Calculated properties

ZrZnAg in P4/nmm, no. 129; MACE-MPA-0 (machine-learned potential); average volume per atom: 18.6 Å^3/atom
half-Heusler MgPtSb in F-43m, no. 216, (110) in-plane biaxial strain of -0.5%; HSE; average volume per atom: 20.5 Å^3/atom
Ta5Ru3 in Cmmm, no. 65; r²SCAN; average volume per atom: 16.1 Å^3/atom
Hf3NbC4 in Cmmm; MACE-MPA-0 (machine-learned potential); average volume per atom: 12.2 Å^3/atom
Hf3ZrC4 in P4/mmm, no. 123; PET-MAD-S 1.6 (machine-learned potential); average volume per atom: 12.7 Å^3/atom
Na2Rh in Fm-3m, no. 225, pressurized to 2 GPa; CHGNet 0.3.0 (machine-learned potential); average volume per atom: 23.9 Å^3/atom
Rh2AgGa3 in P4/mmm, no. 123; r²SCAN; average volume per atom: 14.7 Å^3/atom
L12 CrPt3 in Pm-3m; SevenNet-l3i5 (machine-learned potential); average volume per atom: 15.1 Å^3/atom; vs experimental value: volume = 14.52 Å³/atom (diffraction)
Ba2ZnGe in Fm-3m; GGA-PBEsol; average volume per atom: 31.6 Å^3/atom
strontium dialuminate in C2/c, no. 15, +2% [010] uniaxial strain; GGA-PBEsol; average volume per atom: 13.2 Å^3/atom; vs experimental value: unstrained SrAl4O7 (C2/c): volume = 13.03 Å³/atom (diffraction)
Sr3OTe2 in P-3m1, no. 164; r²SCAN; average volume per atom: 29.8 Å^3/atom
Lu2Si2O7 in C2/m, +3% biaxial strain in the (100) plane; GGA-PBEsol; average volume per atom: 12.9 Å^3/atom; vs experimental value: unstrained Lu2Si2O7 (C2/m): volume = 12.51 Å³/atom (293 K, diffraction)
VRuAgZn in F-43m, no. 216; HSEsol; average volume per atom: 14.2 Å^3/atom
Al5P2As3 in I-4m2, no. 119; PBE0; average volume per atom: 21.9 Å^3/atom
Pd3TeS5 in Cm, no. 8; SCAN+rVV10; average volume per atom: 18.9 Å^3/atom
cobalt monoboride in Cmcm, no. 63; HSE; average volume per atom: 7.5 Å^3/atom; vs experimental value: CoB (Pnma): volume = 7.86 Å³/atom (diffraction)